- GeTiO4 (P-3m1, No. 164), at 2 GPa: PBE unit cell dimension a 5.743 Å, c-axis lattice parameter 9.589 Å, theoretical density 2.237 g/cm3, average nearest-neighbour interatomic distance 1.768 Å, average Ti-site bond length (4 nearest neighbors) 1.797 Å
- Mo2C (Pbcn, No. 60): PBE mean atomic volume 12 Å3/atom
- Pb3ZrSn2O9 (Cm, No. 8): PBEsol (remark: doubtful) hole effective mass m_h* harmonically averaged over directions 0.964 m₀
- In2Al5As7 (I-4m2, No. 119), -1.5% equibiaxial strain in (110): PBEsol unit cell dimension a 4.100 Å, c-axis lattice parameter 39.91 Å, theoretical density 4.403 g/cm3, average nearest-neighbour interatomic distance 2.477 Å, shortest As–X distance (X in the first shell) 2.452 Å, distance from As to its farthest first-shell neighbor 2.595 Å
- Ta5Nb3C8 (R-3m, No. 166): PBEsol formation energy from the elements -0.7 eV per atom
- V2N (P42/mnm, No. 136): MACE-MPA-0 (machine-learned potential) mean atomic volume 11 Å3/atom
- scheelite-type HfGeO4, uniaxially strained by +2.25% along [110]: SevenNet-0 (machine-learned potential) min. optical phonon freq. at Γ (imag. as negative) 122.0 1/cm
- ScInAl2N4 (P-42m, No. 111): PET-OMAD-S+D3(BJ) (machine-learned potential) mean atomic volume 12 Å3/atom
- B2 RuV (Pm-3m, No. 221): PBE density of electronic states g(E) within roughly 0.2 eV on either side of the Fermi level 1.643 states/eV per atom, mean magnitude of the group velocity on the Fermi surface 2.890 10⁵ m/s, Hill shear modulus 81.42 GPa, Young's modulus (Voigt–Reuss–Hill average) 220.5 GPa, C11 328.9 GPa, C12 212.7 GPa
- GaAl2N3 (P3m1, No. 156), P3m1 site ordering, fraction of unlike pairs = 17%: PET-MAD-S 1.6 (machine-learned potential) mean atomic volume 11 Å3/atom
- Sn2SbAuTe5 (P3m1, No. 156), constrained to the Ge2SbAuTe5 lattice: optB88-vdW density of electronic states g(E) within roughly 0.2 eV on either side of the Fermi level 0.444 states/eV per atom
- wurtzite BeTe, uniaxially strained by -0.75% along [11-20]: SCAN E(ε) − E(0) 0.444 meV atom⁻¹, applied uniaxial stress (σ > 0 for tension) -0.852 GPa
- CuO (P42/mmc), at 6 GPa: PBE density of electronic states g(E) within roughly 0.2 eV on either side of the Fermi level 0.555 states/eV per atom, mean magnitude of the group velocity on the Fermi surface 2.993 10⁵ m/s
- omeiite (OsAs2) (Pnnm, No. 58), +1% equibiaxial strain in (010): LDA E(ε) − E(0) 4.222 meV atom⁻¹, avg. in-plane stress (+ = tension) 3.877 GPa
- BaIrAgIn2 (I4mm, No. 107): PET-MAD-S 1.6 (machine-learned potential) (remark: without LO-TO splitting) top zone-centre optical mode 162 1/cm
- VMoSe3Te (P3m1, No. 156), constrained to the WMoSe3Te lattice: rev-vdW-DF2 (remark: doubtful) density of electronic states g(E) within roughly 0.2 eV on either side of the Fermi level 0.261 states/eV per atom, spin polarization P close to the Fermi level -25.04 %
- YBiSbO4Br (I4/mmm, No. 139), +0.75% equibiaxial strain in (001): PET-OMat-S (machine-learned potential) (remark: without LO-TO splitting) top zone-centre optical mode 533 1/cm
- Hf3TiN4 (Pm-3m, No. 221), uniaxially strained by +1.2% along [111]: CHGNet 0.3.0 (machine-learned potential) mean atomic volume 11 Å3/atom
- HfZr2SnO8 (Amm2, No. 38), under +6.75% shear between [001] and [100]: PET-OMat-S (machine-learned potential) E(ε) − E(0) -0.263 meV atom⁻¹, τ_shear 0.415 GPa
- Ta3VO10 (Pm, No. 6): MACE-MPA-0 (machine-learned potential) (remark: without LO-TO splitting) top zone-centre optical mode 897 1/cm
- SnSi4Ge5 (R3m, No. 160), -1.5% equibiaxial strain in (0001): PBEsol unit cell dimension a 3.931 Å, c-axis lattice parameter 49.45 Å, theoretical density 4.474 g/cm3, average nearest-neighbour interatomic distance 2.408 Å, shortest Sn–X distance (X in the first shell) 2.531 Å, distance from Sn to its farthest first-shell neighbor 2.630 Å
- Mg3ZnS3Se (Pmm2), -3% biaxial strain in the (001) plane, other dimensions held: PBEsol static k value 7
- ZrSiTe (P4/nmm, No. 129), -0.5% equibiaxial strain in (100): LDA (remark: without LO-TO splitting) top zone-centre optical mode 342 1/cm
- HfZrCN (R3m), +1.5% biaxial strain in the (0001) plane: SevenNet-l3i5 (machine-learned potential) E(ε) − E(0) 7.723 meV atom⁻¹, avg. in-plane stress (+ = tension) 6.480 GPa
- TiZrCN (P4/mmm), +3% uniaxial strain along [100]: r2SCAN c-axis lattice parameter 4.413 Å, theoretical density 5.910 g/cm3, average nearest-neighbour interatomic distance 2.207 Å, shortest N–X distance (X in the first shell) 2.207 Å, distance from N to its farthest first-shell neighbor 2.293 Å, average transverse strain -0.587 %
- CaMg4Sc (F-43m, No. 216): PBEsol theoretical density 2.012 g/cm3, average nearest-neighbour interatomic distance 3.143 Å, unit cell dimension a 8.442 Å, average Sc-site bond length (16 nearest neighbors) 3.537 Å
- YSc2In2N5 (R-3m, No. 166): PBEsol formation energy from the elements -1.1 eV per atom
- TaNbBi2 (Imm2, No. 44): PBEsol formation energy from the elements 0.4 eV per atom
- GeInSbTe4, nanosheet: r2SCAN (remark: doubtful) work function φ 4.3 eV
- SmO (P63/mmc, No. 194), at 12 GPa: PBE mean atomic volume 17 Å3/atom [experiment: SmO (Fm-3m) at ambient pressure: volume 15.52 Å³/atom (diffraction)]
- KBaHfBiO6 (F-43m, No. 216), at 12 GPa: PBE CBM effective mass 0.37 m₀
- Cs2Pb2Cl3Br3 (P-4m2, No. 115), ε_biax = +2% in the (001) plane, all other strains zero: HSE06@PBE computed minimum direct band gap 2.341 eV [experiment: unstrained CsPbBr1.5Cl1.5 (alloy, Pnma): band gap 2.6 eV (diffuse reflectance)]